Simulation summary

GLLB-SC run on InP (indium phosphide) (R-3m, no. 166), at a pressure of 12 GPa finished: hole conductivity effective mass (directional harmonic mean) = 0.253 m_0; vs measured: InP (F-43m) at ambient pressure: hole mass 0.64 m_e (weighted average)
DFT-PBE run on MgAl2O4 (magnesium aluminate) (R3m, no. 160), -1% (0001) biaxial strain finished: hole conductivity effective mass (directional harmonic mean) = 1.655 m_0, E_strained − E_unstrained = 2.787 meV/atom, mean in-plane stress (negative in compression) = -4.362 GPa
WC run on wurtzite magnesium telluride, optimized starting from the Cmc2_1 phase finished: ΔE relative to the WZ phase = 0.00 meV/atom
DFT-PBEsol run on antiperovskite MgCo3C (Pm-3m) finished: lattice parameter a = 3.729 Å, density ρ = 6.827 g/cc, mean nearest-neighbour distance = 2.019 Å; vs measured: a = 3.802 Å (powder X-ray diffraction)